{"formula": "FeCo2Ni2", "sg": "C2/m", "case": "(100) surface, 3.5 Å film", "xc": "DFT (PBEsol)", "specific surface energy [J/m^2]": 2.87}
{"formula": "ordered Si0.5Ge0.125Sn0.375", "sg": "P2, No. 3", "case": "arsenic-on-tin substitution (AsSn) (next to 2 Si and 2 Sn), 8.33% As substitution", "xc": "DFT (PBEsol)", "unit-cell edge length a [Å]": 5.822, "cell parameter along the b axis [Å]": 5.859, "c-axis length [Å]": 5.847, "average bond length at the dopant site (4 nearest neighbors) [Å]": 2.561, "change in cell volume per atom [%]": -1.403}
{"formula": "Si2GeSn", "sg": "P-4m2", "case": "neutral Sn-on-Si antisite, under +2.4% of biaxial strain in the (001) plane, 32-atom cell, from the pure elements", "xc": "MACE-MPA-0 (machine-learned potential)", "defect formation enthalpy ΔHf [eV]": 0.11}
{"formula": "lanthanum scandate", "sg": "P2_1/m, No. 11", "xc": "MACE-MPA-0 (machine-learned potential)", "ΘD (elastic) [K]": 399.6}
{"formula": "HfS2Se2Sn", "sg": "P2/m, No. 10", "case": "sheet, number of layers: 1", "xc": "PBE+D3(BJ)", "energy of cleavage [J/m^2]": 0.36}
{"formula": "antiperovskite InNSm3", "xc": "DFT (PBE)", "unit-cell edge length a [Å]": 5.008, "density ρ [g cm⁻³]": 7.666, "mean distance to the closest neighbouring atom [Å]": 2.712, "mean bond length at the Sm site for 2-fold coordination [Å]": 2.504, "measured": "a = 4.908 Å (diffraction)"}
{"formula": "magnesium indium selenide", "sg": "R-3m, No. 166", "case": "sheet, N = 2 layers", "xc": "PBE+D3(BJ)", "ionization potential [eV]": 5.45}
{"formula": "CdHg2Te3", "sg": "Imm2", "case": "(010) surface, 6.9 Å film", "xc": "AM05", "ionization potential [eV]": 4.96}
{"formula": "PtPb", "sg": "P63/mmc", "case": "(10-10) surface, 15.2 Å film", "xc": "DFT-LDA", "remark": "doubtful: it includes the strain energy of another functional's geometry", "specific surface energy [J/m^2]": 0.90}
{"formula": "C2SiTa", "sg": "P3m1, No. 156", "case": "neutral vacancy on the carbon sublattice (VC) (site 6 of 6), vs. pure elements, 36 atoms/cell", "xc": "DFT (PBE)", "defect formation enthalpy ΔHf [eV]": 1.14}
{"formula": "NbS3SeW", "sg": "P3m1, No. 156", "case": "neutral vacancy on the niobium sublattice (VNb), 24-atom supercell", "xc": "optB88-vdW", "N(E) within ~0.4 eV of EF [states/eV per atom]": 0.312}
{"formula": "B2NP", "sg": "Cm, monoclinic", "case": "Zn substitutional on B (site 4 of 6), x_Zn = 8.33%", "xc": "DFT (PBEsol)", "unit-cell edge length a [Å]": 11.48, "cell parameter along the b axis [Å]": 2.814, "c-axis length [Å]": 7.114, "average nearest-neighbor distance at the doped site [Å]": 1.936, "change in cell volume per atom [%]": 10.07}